Simulation summary

trigonal Mo₂ReS₆ [P3m1], +3% biaxial strain parallel to (0001), zero out-of-plane strain; PBE+D3(BJ); ⟨dNN⟩ 2.411 Å; distance from rhenium to the closest atom in its first coordination shell 2.389 Å; distance from rhenium to the furthest atom in its first coordination sphere 2.390 Å
orthorhombic Si₂CO₆ [C222]; r2SCAN; calculated bandgap energy 6.59 eV
PtNiGeSi [P21/m]; PBE; D(E) averaged from about 0.2 eV below to about 0.2 eV above EF 0.372 states/eV per atom
PtAs2 [C2/c]; PBE; bulk modulus B0 88 GPa; vs observed: PtAs2 (cubic pyrite, Pa-3): bulk modulus = 224 GPa (powder, synchrotron X-ray diffraction in diamond anvil cell)
cubic tin(IV) oxide [Fd3̄m], pressurized to 1.5 GPa; PBE (remark: doubtful); hole conductivity effective mass (directional harmonic mean) 3.164 m_0
monoclinic ZrSn₂S₆ [C2/m], -2.25% biaxial strain parallel to (001), zero out-of-plane strain; r²SCAN+D3(BJ); me* 0.69 m_0
WZrTiS6, sheet; PBEsol; work function φ 5.55 eV
MnCl2 [C2/m]; vdW-DF-cx; average volume per atom 21.5 Å³/atom
Lu3ZrP4 [Pm-3m]; PET-OMAD-S (machine-learned potential); bulk modulus B0 88 GPa
HfSn3S8 [R-3m]; mBJ; hole conductivity effective mass (directional harmonic mean) 1.323 m_0
KScO2 [R-3m], +3% uniaxial strain along [1-100]; PBEsol; lowest zone-center optical phonon frequency (negative if imaginary) 121.8 cm-1
rhombohedral In₅BN₆ [R3]; MACE-MPA-0 (machine-learned potential); average volume per atom 13.7 Å³/atom
trigonal HfMoS₂Te₂ [P3m1], biaxial ε∥ = -1.6%, (0001) plane; SCAN; D(E) averaged from about 0.2 eV below to about 0.2 eV above EF 0.375 states/eV per atom
HfSn₂S₅Se, freestanding sheet, ε_biax = +0.75% in plane; optB88-vdW; calculated bandgap energy 0.82 eV
tetragonal Ba₂ZrTiO₆ [I4/mmm]; PBEsol; formation enthalpy -3.34 eV per atom
monoclinic FeNiO₂ [P2/m]; LDA (remark: doubtful); D(E) averaged from about 0.4 eV below to about 0.4 eV above EF 0.880 states/eV per atom